Electron-phonon coupling: theory against experiment

La3Al (Pm-3m)
- experiment: 0.88 (single crystal, by McMillan's formula, McMillan equation)
- calculated, r2SCAN: 2.9
- calculated, linear response in PBEsol: 1.64
- calculated, linear response in r2SCAN: 2.99

Pt (Fm-3m)
- experiment: 0.6 (empirical, from tunnelling, Tc and specific heat)
- calculated, PBEsol+SOC: 0.46
- calculated, r2SCAN: 0.689
- calculated, PBEsol: 0.544

BaPtSi3 (I4mm)
- experiment: 0.5 (BaNiSn3 type, by McMillan's formula, assuming mu* = 0.13)
- calculated, PBEsol+SOC: 0.46
- calculated, PBEsol: 0.459
- calculated, r2SCAN: 0.52

hcp Re (P63/mmc)
- experiment: 0.46 (by McMillan's formula, McMillan formula from Tc and Debye temperature)
- calculated, PBEsol: 0.675
- calculated, linear response in r2SCAN: 0.83
- calculated, r2SCAN: 0.83

body-centered cubic Nb
- experiment: 0.93 (tunnelling, proximity junction data)
- experiment: 1.04 (bcc, tunnelling, proximity electron tunneling spectroscopy)
- calculated, linear response in r2SCAN: 1.6
- calculated, PBEsol: 1.388
- calculated, r2SCAN: 1.581

alpha-Hf
- experiment: 0.34 (empirical, from tunnelling, Tc and specific heat)
- calculated, PBEsol: 0.412
- calculated, Eliashberg theory (on r2SCAN's linear response, with PBEsol's spin-orbit correction): 0.39
- calculated, r2SCAN: 0.384

hcp Lu
- experiment: 0.31
- calculated, PBEsol: 0.571
- calculated, r2SCAN: 0.656

L21 Ni2ZrGa
- experiment: 0.551 (polycrystal, by McMillan's formula, inverted McMillan formula from Tc and the Debye temperature)
- calculated, linear response in r2SCAN: 1.78
- calculated, r2SCAN: 1.78

LaRhSi3 (I4mm)
- experiment: 0.5 (BaNiSn3-type tetragonal, ceramic, by McMillan's formula, specific heat with McMillan inversion)
- calculated, linear response in PBEsol: 0.45
- calculated, PBEsol: 0.454
- calculated, r2SCAN: 0.54

In (I4/mmm)
- experiment: 0.834 (fct, tunnelling spectroscopy)
- experiment: 0.81 (empirical value)
- experiment: 0.805 (tunnelling)
- calculated, linear response in r2SCAN: 1.13
- calculated, r2SCAN: 1.214
- calculated, PBEsol: 0.926

YB2C2 (P4/mbm)
- experiment: 0.4 (polycrystal, by McMillan's formula, McMillan formula with Tc = 1.0 K)
- calculated, PBEsol: 0.433
- calculated, r2SCAN: 0.5
- calculated, linear response in PBEsol: 0.42

LaPtSi3 (I4mm)
- experiment: 0.47 (polycrystal, by McMillan's formula, from Tc and Debye temperature)
- calculated, linear response in r2SCAN: 0.4

Nb4NiSi (P4/mcc)
- experiment: 0.6 (by McMillan's formula, from heat capacity)
- calculated, r2SCAN: 0.63

SrPd2P2 (I4/mmm)
- experiment: 0.42 (single crystal, by McMillan's formula)
- calculated, PBEsol: 0.436
- calculated, r2SCAN: 0.53
- calculated, linear response in PBEsol: 0.44

LaIrP (I41md)
- experiment: 0.67 (by McMillan's formula, review quoting the group's 2014 measurements)
- calculated, linear response in PBEsol: 0.86
- calculated, PBEsol: 0.91
- calculated, r2SCAN: 0.81

hcp Tc (P63/mmc)
- experiment: 0.78 (empirical, from tunnelling, Tc and specific heat)
- experiment: 0.65 (by McMillan's formula, McMillan equation with calorimetric Tc and Debye temperature)
- experiment: 0.66 (by McMillan's formula)
- calculated, PBEsol: 0.886